Computed values

formula	space group	case	method	remark	result	experiment
VI₂Br	C2/m, No. 12	-	r2SCAN+rVV10	-	V/N 33 Å^3/atom	-
CaMn₂F₆	P4₂/mnm, No. 136	-	DFT (r2SCAN)	-	highest magnetic moment on any atom 4.23 μB; saturation magnetization 0.00 T; energy of the lowest non-ferromagnetic order relative to the ferromagnetic state -20 meV per magnetic atom	-
Sr2CuTeO6	I4/m	-	hybrid DFT (HSE06)	-	calculated VBM–CBM gap 3.1 eV	-
Ba₄MgAg₃	Pmm2, No. 25	-	DFT (r2SCAN)	-	V/N 38 Å^3/atom	-
bunsenite (nickel oxide)	-	(110) surface, on: cation	r2SCAN+U	with the H2O split	Ead of H₂O on a metal(loid) cation -2.50 eV	-
CuIn2PSe2	I-4m2	-	r2SCAN+rVV10	-	shear modulus 26 GPa; modulus of elasticity in tension 69 GPa	-
bismuth ruthenate pyrochlore	-	-	DFT (r2SCAN)	-	magnetic moment 0.0 μB/atom	-
ZrRuSi	P6̄2m, No. 189	-	DFT (r2SCAN)	-	theoretical density 7.69 g/cm³; E_hull (compound itself excluded from the hull) 10 meV atom⁻¹; cohesive energy of the solid 6.54 eV per atom; Fermi-level density of states 0.43 per eV per atom	-
Sc3Sb2S	P-3m1	-	DFT (r2SCAN)	-	shear modulus 48 GPa; modulus of elasticity in tension 120 GPa	-
L12 ScIn₃	-	neutral Sc vacancy	DFT (r2SCAN)	-	change in net magnetic moment per vacancy 0.00 μB	-
aurihydrargyrumite (Au₆Hg₅)	-	(213̄0) surface	DFT (r2SCAN)	-	E_surf 0.6 J/m2	-
Ca2IrB	R3m	(0001) surface	r2SCAN+rVV10	-	E_surf 0.7 J/m2	-
La₂SbTe₃	P4/nmm, No. 129	-	hybrid DFT (HSE06)	-	calculated VBM–CBM gap 0.0 eV	-
MgHg2Cd2Te5	I-4m2	-	r2SCAN+rVV10	-	theoretical density 6.22 g/cm³; E_hull (compound itself excluded from the hull) 4 meV atom⁻¹; cohesive energy of the solid 2.32 eV per atom	-
(101) Cu₃AlS₄ surface	I4̄2m, No. 121	-	DFT (r2SCAN)	-	E_surf 0.7 J/m2	-
Hf3Zr2Ga3	P63/mcm	-	DFT (r2SCAN)	-	highest magnetic moment on any atom 0.22 μB; saturation magnetization 0.08 T; magnitude of the spin polarization at the Fermi level 3 %; energy of the lowest non-ferromagnetic order relative to the ferromagnetic state 6 meV per magnetic atom	-
ZrRh3B	Pm-3m	-	r2SCAN+rVV10	-	V/N 14 Å^3/atom	-
L12 Pt₃Zn	Pm3̄m, No. 221	-	DFT (r2SCAN)	-	V/N 15 Å^3/atom	volume = 14.75 Å³/atom (diffraction)
In₂BiTe	R3̄m, No. 166	-	r2SCAN+rVV10	-	shear modulus 21 GPa; modulus of elasticity in tension 55 GPa	-
Sc₂MgHf	Pmm2, No. 25	-	DFT (PBEsol)	-	magnetic moment 0.0 μB/atom	-
gallium arsenide	-	start: r²SCAN	G0W0@r2SCAN	-	minimum direct band gap Eg (G0W0 on r2SCAN) 1.47 eV; direct QP gap minus fundamental QP gap (G_0W_0 from r2SCAN) 0.00 eV	band gap = 1.4 eV (300 K)
(001) strontium scandate surface	Cmcm, No. 63	-	the study of adsorption in HSE06+D4 (starting from r2SCAN's structures)	-	adsorption energy ΔE_F calculated with HSE06+D4 -0.045 eV	-
CrZrTe₄	P2/m, No. 10	-	rev-vdW-DF2	-	calculated VBM–CBM gap 0.0 eV	-
La₂Pt₄In₃	Cmce, No. 64	-	DFT (r2SCAN)	-	formation energy -0.9 eV per atom	-